Simulation summary

Q: What does GGA-PBE give for the cobalt platinum silicide Co₂PtSi₆ (I4/mmm, tetragonal)?
A: The density is 6.394 g/cm^3, the mean nearest-neighbor separation is 2.337 Å, the unit cell dimension a is 3.816 Å, the unit-cell parameter c is 17.17 Å and the mean distance between the platinum site and the 8 closest atoms is 2.514 Å.

Task: estimate the LDA result for Cd₄Mg₂S₃Te₃ (P3m1, trigonal).
Answer: CBM effective mass 0.11 m_0

Q: What does GGA-PBE give for NiCoGeSi (Pm, monoclinic) (+2% (001) biaxial strain)?
A: The atomic volume is 13 A^3/atom.

Task: estimate the PBE+D3 result for CsAu (Pm-3m) (on the lattice of RbAu) (remark: without LO-TO splitting).
Answer: highest-frequency Γ mode without LO–TO splitting 78 cm⁻¹

Q: What does PET-MAD-S 1.6 (machine-learned potential) give for the ruthenium nickel germanide RuNiGe₂ (P2₁/m, monoclinic) (biaxially strained by +2.4% in the (001) plane, cell otherwise fixed)?
A: The total energy per atom referenced to zero strain is 17.42 meV atom⁻¹ and the mean in-plane stress σ∥ (positive = tensile) is 7.739 GPa.

Q: What does Stillinger-Weber (force field) give for HgCdSeTe (P3m1, trigonal)?
A: The wavenumber of the lowest-lying optical phonon at the Brillouin zone centre (negative if imaginary) is 52.10 cm⁻¹.

Task: estimate the PBEsol+U result for TaSbO₅ (Amm2, orthorhombic) (remark: doubtful).
Answer: direction-averaged hole mass mh (harmonic mean) 2.157 m_0

Q: What does r²SCAN give for the vanadium nitride VN (P6₃mc, hexagonal) (under 9 GPa) (remark: doubtful: it includes the strain energy of another functional's geometry)?
A: The enthalpy difference with respect to the B1 phase is 273.5 meV atom⁻¹.

In experiments on unstrained InN (P63mc), the volume is 15.39 Å³/atom (diffraction).
Q: What does RPBE give for rock-salt InN (Fm-3m) (+0.75% biaxial strain in the (001) plane)?
A: The atomic volume is 13 A^3/atom.

Q: What does MACE-MPA-0 (machine-learned potential) give for CsCl-type AlPd (+1% (110) biaxial strain)?
A: The atomic volume is 15 A^3/atom.

Q: What does HSE give for the lithium cobalt oxide LiCoO₂ (P6₃mc, hexagonal)?
A: The calculated direct band gap is 4.113 eV.

Task: estimate the GGA-PBEsol result for the strontium iron tantalum oxide Sr₂FeTaO₆ (P4/mmm, tetragonal) (uniaxial strain ε = +1.5% along [100]).
Answer: electronic DOS in a window of about ±0.2 eV centered on the Fermi energy 0.280 states/eV per atom, DOS spin polarization near EF -44.03 %, largest single-site spin moment (m_max) 3.116 μB, total energy per atom referenced to zero strain 2.563 meV atom⁻¹ and stress along the uniaxial loading direction (positive for tension) 4.402 GPa